DFT results

We ran DFT (LDA) on zinc-blende ZnSe (remark: doubtful) and found that its mean electronic relative permittivity is 7.507 and its long-wavelength refractive index (mean over directions) is 2.740. As measured, ZnSe (F-43m) has an electronic permittivity of 5.9 and a refractive index of 2.41 (at 10600 nm).
We ran r2SCAN+D4 on LiF (Fm-3m) and found that its mean electronic relative permittivity is 1.995, its long-wavelength refractive index (mean over directions) is 1.413 and its birefringence (extraordinary less ordinary index) is 0.000. Measurements on it find an electronic permittivity of 1.92 (rocksalt, long-wavelength electronic) and a refractive index of 1.39 (visible spectrum).
When ordered Li2Se0.25S0.75 (Pm-3m) is calculated with DFT-PBE, the mean electronic relative permittivity is 4.005, the long-wavelength refractive index (mean over directions) is 2.001 and the birefringence (extraordinary less ordinary index) is 0.000.
When Ga3AlP3As (Cm) is calculated with DFT-PBEsol, the mean electronic relative permittivity is 10.56 and the long-wavelength refractive index (mean over directions) is 3.249.
When Cd2ZnS3 (Cmc21) is calculated with DFT-PBE, the mean electronic relative permittivity is 6.045 and the long-wavelength refractive index (mean over directions) is 2.459.
When Pb2ZrTiO6 (Pmm2) is calculated with DFT-PBE, the mean electronic relative permittivity is 6.145 and the long-wavelength refractive index (mean over directions) is 2.479. Experimentally, PbZr0.5Ti0.5O3 (alloy, P4mm) has a refractive index of 2.54 (film, ellipsometry at 633 nm). Experimentally, PbZr0.5Ti0.5O3 (perovskite, P4mm) has an electronic permittivity of 5.64 (film, spectroscopic ellipsometry).
We ran DFT-PBE on ZnMgGeO4 (C2/m) and found that its mean electronic relative permittivity is 3.681 and its long-wavelength refractive index (mean over directions) is 1.919.
When ordered ZnTe0.25S0.75 (P-43m) is calculated with DFT-PBEsol (remark: doubtful), the mean electronic relative permittivity is 6.962.
We ran DFT-PBE on PbTiSr2O6 (P4mm) and found that its mean electronic relative permittivity is 5.261 and its long-wavelength refractive index (mean over directions) is 2.294.
We ran DFT-PBEsol on Ti3SiC4 (P-43m) (remark: doubtful: the k-mesh, or the interpolation on it, may be too coarse) and found that its mean electronic relative permittivity is 16.16 and its long-wavelength refractive index (mean over directions) is 4.020.
We ran DFT-PBE on GaInSTe (C2) (remark: doubtful) and found that its mean electronic relative permittivity is 10.51 and its long-wavelength refractive index (mean over directions) is 3.242.
We ran DFT-PBE on SnTlCsF6 (P3m1) and found that its mean electronic relative permittivity is 2.302, its long-wavelength refractive index (mean over directions) is 1.517 and its birefringence (extraordinary less ordinary index) is -0.066.